* Ca2RuZn3 (space group R-3m, no. 166): PET-MAD-S 1.6 (machine-learned potential) (remark: without LO-TO splitting) highest zone-center phonon frequency 223 cm-1
* rock-salt niobium carbide (space group Fm-3m, no. 225), +0.75% axial strain in the [111] direction: r2SCAN (remark: without LO-TO splitting) highest zone-center phonon frequency 507 cm-1; vs measured: unstrained NbC (Fm-3m): zone-centre TO phonon = 17 THz (zone-centre optical mode, TO and LO not distinguished)
* TaMnFeSn (space group F-43m, no. 216): HISS (remark: without LO-TO splitting) highest zone-center phonon frequency 320 cm-1
* rutile tin dioxide (space group P42/mnm, no. 136), uniaxial [110] strain of +1.6%, laterally clamped: r2SCAN (remark: without LO-TO splitting) highest zone-center phonon frequency 746 cm-1; vs measured: unstrained SnO2 (rutile, P42/mnm): highest zone-centre phonon = 782 cm⁻¹ (single crystal, B2g, Raman active)
* MgZnSSe (space group Pmm2, no. 25): PBEsol (remark: without LO-TO splitting) highest zone-center phonon frequency 341 cm-1
* ordered Hf1.5Ti0.5Sn (space group Fmm2, no. 42), with the lattice vectors of Hf3TiGe2: PBEsol (remark: without LO-TO splitting) highest zone-center phonon frequency 350 cm-1
* indium bismuthide (InBi) (space group P4/nmm, no. 129), under biaxial strain of +2.4% in the (001) plane, other dimensions fixed: r2SCAN (remark: doubtful: it relaxed to a cell whose proportions differ from the given one's by over 8%; without LO-TO splitting) highest zone-center phonon frequency 128 cm-1
* Zn2Si (space group Fm-3m, no. 225), (001) biaxial strain, ε = -2%: HSE06 (remark: without LO-TO splitting) highest zone-center phonon frequency 245 cm-1
* RuGe (space group Pm-3m, no. 221): PET-OMAD-S (machine-learned potential) (remark: without LO-TO splitting) highest zone-center phonon frequency 169 cm-1
* Ba3SrTa2S9 (space group P-3m1, no. 164): PBEsol (remark: without LO-TO splitting) highest zone-center phonon frequency 449 cm-1
* Ir2CuZn3 (space group Cmmm, no. 65): r2SCAN (remark: without LO-TO splitting) highest zone-center phonon frequency 258 cm-1
* barium oxide (BaO) (space group P63/mmc, no. 194): r2SCAN (remark: without LO-TO splitting) highest zone-center phonon frequency 253 cm-1; vs measured: BaO (Fm-3m): highest zone-centre phonon = 146 cm⁻¹ (infrared TO mode)
* MgSc2SeSTe2 (space group P1, no. 1), with the lattice vectors of MgIn2SeSTe2: r2SCAN (remark: without LO-TO splitting) highest zone-center phonon frequency 336 cm-1
* Li2Cu (space group I4/mmm, no. 139): SevenNet-l3i5 (machine-learned potential) (remark: without LO-TO splitting) highest zone-center phonon frequency 323 cm-1
* K2CoO2F (space group P-3m1): HSE06 (remark: without LO-TO splitting) highest zone-center phonon frequency 592 cm-1
* CoAgTe4 (space group P2/m), at 1.5 GPa: SevenNet-l3i5 (machine-learned potential) (remark: without LO-TO splitting) highest zone-center phonon frequency 232 cm-1
* Sr2Pd2Ag (space group Immm, no. 71), +1.5% shear deformation between [010] and [100]: r2SCAN (remark: without LO-TO splitting) highest zone-center phonon frequency 158 cm-1
* Rb2SrMgSb2 (space group P-4m2, no. 115): r2SCAN (remark: without LO-TO splitting) highest zone-center phonon frequency 188 cm-1
* LuScGe2 (space group Amm2, no. 38): PBEsol (remark: without LO-TO splitting) highest zone-center phonon frequency 250 cm-1
* CdZn3Te4 (space group P-4m2): r2SCAN (remark: without LO-TO splitting) highest zone-center phonon frequency 191 cm-1
* HfAlC2 (space group P4/mmm, no. 123): r2SCAN (remark: without LO-TO splitting) highest zone-center phonon frequency 665 cm-1
* L12 TiPt3 (space group Pm-3m, no. 221): HSE06 (remark: without LO-TO splitting) highest zone-center phonon frequency 174 cm-1
* Hf2B3C (space group Imm2, no. 44), with the lattice vectors of Y2B3C: r2SCAN (remark: without LO-TO splitting) highest zone-center phonon frequency 729 cm-1
* ordered Sn0.9Si0.1 (space group R3m, no. 160): PET-MAD-S 1.6 (machine-learned potential) (remark: without LO-TO splitting) highest zone-center phonon frequency 312 cm-1
* Rb2SnZn2Te4 (space group C2/m, no. 12): r2SCAN (remark: without LO-TO splitting) highest zone-center phonon frequency 195 cm-1
* LaRhGe3 (space group I4mm, no. 107), with the lattice vectors of LaCoGe3: PET-OMAD-S (machine-learned potential) (remark: without LO-TO splitting) highest zone-center phonon frequency 291 cm-1; vs measured: unstrained LaRhGe3 (body-centred tetragonal, non-centrosymmetric, I4mm): highest zone-centre phonon = 267.1 cm⁻¹ (single crystal, 10 K, Raman scattering)
* ordered ZnS0.5Te0.5 (space group P3m1, no. 156), (11-20) biaxial strain, ε = -1.2%: HSE06 (remark: without LO-TO splitting) highest zone-center phonon frequency 335 cm-1
* Hg3Cd5S5Se3 (space group P3m1), on the lattice of Hg3Zn5S5Se3: PET-MAD-S 1.6 (machine-learned potential) (remark: without LO-TO splitting) highest zone-center phonon frequency 349 cm-1
* CdAl2SeTe3 (space group P1): r2SCAN (remark: without LO-TO splitting) highest zone-center phonon frequency 347 cm-1
* CaMg2Ag3 (space group P4/mmm, no. 123): HSE12 (remark: without LO-TO splitting) highest zone-center phonon frequency 206 cm-1
* LaIn2BiTe4 (space group P2/m, no. 10), (001) biaxial strain, ε = +2.4%: PBEsol (remark: without LO-TO splitting) highest zone-center phonon frequency 129 cm-1
* KCuCl2 (space group I-42d, no. 122), (001) biaxial strain, ε = +0.75%: r2SCAN (remark: without LO-TO splitting) highest zone-center phonon frequency 261 cm-1